Simulation summary

## hexagonal Li3P (P63/mmc), at 9 GPa
DFT-r2SCAN results
volume per atom: 12.4 Å^3/atom
experiment: Li3P (P63/mmc) at ambient pressure: volume = 14.63 Å³/atom (167 K, diffraction)

## RhInSn intermetallic (Ima2)
MACE-MPA-0 (machine-learned potential) results
volume per atom: 20.1 Å^3/atom